First-principles data

At the DFT (PBE) level, InLaPt4 [F-43m, #216] shows a net magnetic moment of 0.00 μB per atom.
According to r2SCAN meta-GGA, Dion–Jacobson layered perovskite CsNb3O10Sr2 has a formation energy of -3.07 eV per atom.
According to DFT (PBE), the AgAuCd2 (331) surface [Fm-3m, #225] has a surface energy of 0.70 J/m².
According to RPBE, the (0001) surface of BaCu [P63/mmc] has an adsorption energy of N by RPBE of -0.05 eV.
According to r2SCAN meta-GGA, the AcGeIn (112) surface [Imma, #74] has a surface energy of 0.68 J/m².
According to DFT (PBE), the Si(O)–O–Si dimer terminated by HO (left) and CH3 (right) under +0.5% strain has a strain and crowding energy of 0.54 eV per dimer and an ionisation energy of 3.87 eV.
At the DFT (PBE) level, the Cu8Rb3S6 (100) surface [C2/m, #12] shows a work function of 3.31 eV.
At the VASP (PBE) level, 0.5 µm of (GeSi)(Si), doped to 2e15 cm⁻³ shows a breakdown voltage of 14.0 V, an electrons' ionisation threshold of 2.02 eV and an electrons' drift velocity at breakdown of 0.912 10⁷ cm/s.
According to VASP (PBEsol with hybrid band edges), cubic (3C) SiC with aluminum doping of 10^20.4 cm⁻³, annealed at 1200 °C after growth at 2200 °C, an anion share of 0.5 and a hydrogen pressure of 10^−1 bar (remark: hydrogen from H2 or its compound with the anion, whichever gives it the lower chemical potential) has a log10 of the holes per cm³ of 20.35, an acceptor level of 0.0839 eV and a supersaturation of 0.206 eV.
At the r²SCAN+rVV10 level, the AgLiO2 (100) surface [C2/m, #12] shows a surface energy of 0.64 J/m².
At the r²SCAN+rVV10 level, the BaGaHSi (11-20) surface [P3m1, #156] shows a surface energy of 0.89 J/m².
At the r2SCAN meta-GGA level, Ac4Rh6Pd7 [Im-3m] shows a density of 11.39 g/cm³, an energy above competing phases of 125 meV/atom, a cohesive energy of 4.91 eV/atom and a states at Fermi level of 0.94 per eV per atom.
In the lab, GeLi2O3 (Cmc21) shows a volume of 10.66 Å³/atom (diffraction). According to PBE0, GeLi2O3 [Cmc21, #36] has a volume of 10.6 Å³ per atom.
At the HSE06 hybrid DFT level, Cl8PtZn2 [P-3, #147] shows a calculated band gap of 1.53 eV.
According to r²SCAN+rVV10, Ca2P2S6 [P21/c, #14] has a density of 2.56 g/cm³, an energy above competing phases of -139 meV/atom and a cohesive energy of 4.26 eV/atom.
According to r2SCAN meta-GGA, ScPt2In [Fm-3m] has a density of 13.01 g/cm³, an energy above competing phases of 12 meV/atom, a cohesive energy of 5.46 eV/atom and a states at Fermi level of 0.43 per eV per atom.